Q: What does evGW0 from r2SCAN give for Ca2PBr (R-3m)?
A: The minimum vertical QP gap in eigenvalue-only self-consistent GW with fixed W (evGW0) is 3.26 eV.

Experiment gives Li2GeO3 (Cmc21) an optical gap of 6.0 eV.
Task: estimate the evGW0 from r2SCAN result for Li2GeO3 (P6_1).
Answer: minimum vertical QP gap in eigenvalue-only self-consistent GW with fixed W (evGW0) 7.00 eV

Task: estimate the evGW0 from r2SCAN result for NaLiPdS2 (Imm2).
Answer: minimum vertical QP gap in eigenvalue-only self-consistent GW with fixed W (evGW0) 2.80 eV

Task: estimate the evGW0 from PBE result for BeSi2CN2 (Cm).
Answer: minimum vertical QP gap in eigenvalue-only self-consistent GW with fixed W (evGW0) 3.72 eV

Task: estimate the evGW0 from PBE result for FeOCl-type ZrNI.
Answer: minimum vertical QP gap in eigenvalue-only self-consistent GW with fixed W (evGW0) 2.97 eV

In experiments on Y2O3 (Ia-3), the band gap is 5.6 eV (approximate value).
Q: What does evGW0 from r2SCAN give for Y2O3 (R-3c)?
A: The minimum vertical QP gap in eigenvalue-only self-consistent GW with fixed W (evGW0) is 6.89 eV.

In the lab, HgGa2Se4 (I-4) shows a smallest direct gap of 1.95 eV (thiogallate, 300 K, optical).
Task: estimate the evGW0 from r2SCAN result for defect chalcopyrite HgGa2Se4.
Answer: minimum vertical QP gap in eigenvalue-only self-consistent GW with fixed W (evGW0) 2.24 eV

Q: What does evGW0 from r2SCAN give for rock-salt BaTe (Fm-3m)?
A: The minimum vertical QP gap in eigenvalue-only self-consistent GW with fixed W (evGW0) is 3.62 eV.